Simulation summary

PBEsol run on AlGa6NSb6 in Imm2 finished: average volume per atom = 25.2 Å3/atom
PBEsol+DMFT run on Ru2AgNiAl4 intermetallic in P4mm finished: maximum dynamically screened moment of a d shell in the paramagnetic state = 0.104 μ_B, largest instantaneous d-shell moment m_inst = 1.364 μ_B, quasiparticle mass enhancement = 1.133
HSE06 run on Al3In3As2Sb4 in P3m1 finished: theoretical electronic band gap = 0.22 eV
MGGAC run on Co2Ru2TiHfSc2 in P4mm, under +3.38% shear between [001] and [110] finished: magnetization M = 0.10 μB/atom
HSE06 run on Hg2STe in R3m finished: theoretical electronic band gap = 0.00 eV
HSE06 run on Be3Hg2S4Se in I-4m2 finished: theoretical minimum direct band gap = 2.404 eV
r²SCAN+SOC run on Au7Al intermetallic in P-1 finished: electronic DOS in a window of about ±0.2 eV centered on the Fermi energy = 0.273 states/eV per atom
OFR2 run on ZrGe5P8 in I-4 finished: theoretical electronic band gap = 0.00 eV
HSE06+D3 run on TiAs2O6F2 in P-3m1 finished: average volume per atom = 14.3 Å3/atom
PBEsol run on AgCuGeS3 in Cm, (001)-plane biaxial strain: -2.25%, cell clamped out of plane finished: mean nearest-neighbor separation = 2.238 Å, minimum first-shell distance around Ag = 2.437 Å, maximum first-shell Ag–neighbour separation r_max = 2.470 Å
HSE06 run on BeTe in F-43m, +2.4% uniaxial strain along [110], other dimensions held finished: theoretical electronic band gap = 2.56 eV; vs experimental value: unstrained BeTe (F-43m): band gap = 2.8 eV
optPBE-vdW run on C10H4F2O2Se in Pnma finished: electron band mass = 2.53 m₀
r²SCAN+D4 run on C2HgN2S2 in C2/m finished: theoretical electronic band gap = 2.57 eV
PBEsol run on Co2PdFe4 in I4mm, -0.8% biaxial strain in the (110) plane finished: magnetization M = 2.00 μB/atom
PET-OMat-S (machine-learned potential) run on BaSn in P4/mmm finished: average volume per atom = 38.1 Å3/atom; vs experimental value: BaSn (Cmcm): volume = 38.53 Å³/atom (diffraction)
r²SCAN run on potassium silver gold oxide (K2AgAuO2) in C2/m finished: formation enthalpy = -0.89 eV per atom
PET-MAD-S 1.6 (machine-learned potential) run on vanadium boride (VB3) in R-3m finished: bulk modulus K = 247 GPa
PBEsol run on ZnSc2GeN4 in I-42m finished: bulk modulus K = 155 GPa
r²SCAN run on Mg2Zr2PdPtIn2 in P-4m2 finished: average volume per atom = 19.2 Å3/atom
vdW-DF-cx run on Ruddlesden-Popper strontium orthostannate in I4/mmm finished: electron band mass = 0.35 m₀
r²SCAN+D3(BJ) run on beta-InSe in P63/mmc, +2% uniaxial strain along [0001] finished: lowest zone-center optical phonon frequency (negative if imaginary) = 14.09 cm^-1
PBEsol run on SnAl2GeO7 in Cm finished: average volume per atom = 11.5 Å3/atom
N12 run on cadmium zinc sulfide (CdZnS2) in P4/mmm finished: bulk modulus K = 84 GPa
r²SCAN+rVV10 run on Sn2SeTe in Pmn21 finished: average volume per atom = 29.9 Å3/atom
PET-MAD-S 1.6 (machine-learned potential) run on Au8Zn2Tl intermetallic in C2/m (remark: doubtful: it relaxed to a cell whose proportions differ from the given one's by over 8%) finished: isotropic shear modulus μ (Hill approximation) = 17.43 GPa, E_VRH = 49.33 GPa, νH = 0.415, polycrystalline longitudinal sound velocity = 2.760 km s⁻¹, transverse wave speed cT in a polycrystalline solid = 1.053 km s⁻¹, elastic-constant Debye temperature TD = 134.8 K
PBEsol run on Fe9CoPt2 intermetallic in C2/m, +3% biaxial strain parallel to (001) finished: maximum first-shell Fe–neighbour separation r_max = 3.078 Å, out-of-plane strain normal to (001) = -2.338 %
r²SCAN+SOC run on barium zirconium telluride (Ba4Zr3Te10) in I4/mmm (remark: doubtful: it includes the strain energy of another functional's geometry) finished: formation enthalpy = -1.43 eV per atom
HSE06 run on RbSeO2F in P21/m, -1.6% biaxial strain parallel to (001) finished: theoretical minimum direct band gap = 5.194 eV, harmonic mean of the directional hole effective masses = 3.515 m₀, energy relative to the unstrained structure = 1.890 meV/atom, average in-plane stress (σxx + σyy)/2 (tensile > 0) = -0.740 GPa
r²SCAN+D3(BJ) run on LiSbS2 in Pnma finished: median of the optical transition energies = 4.555 eV
r²SCAN+D3(BJ) run on Kr (krypton) in Fm-3m finished: electron band mass = 0.47 m₀; vs experimental value: Kr (solid, Fm-3m): electron mass = 0.5 m_e (from Wannier series of methyl iodide impurity, impurity absorption spectra)
LDA run on Co5Pt4 intermetallic in I4/mmm finished: magnetization M = 1.17 μB/atom
r²SCAN run on palladium silicide (Pd5Si3) in Cmmm finished: ρ = 9.001 g/cm³, mean nearest-neighbor separation = 2.509 Å, lattice parameter a = 6.913 Å, unit-cell parameter b = 8.439 Å, lattice constant c = 3.899 Å, average distance from the Pd site to its first coordination shell = 2.750 Å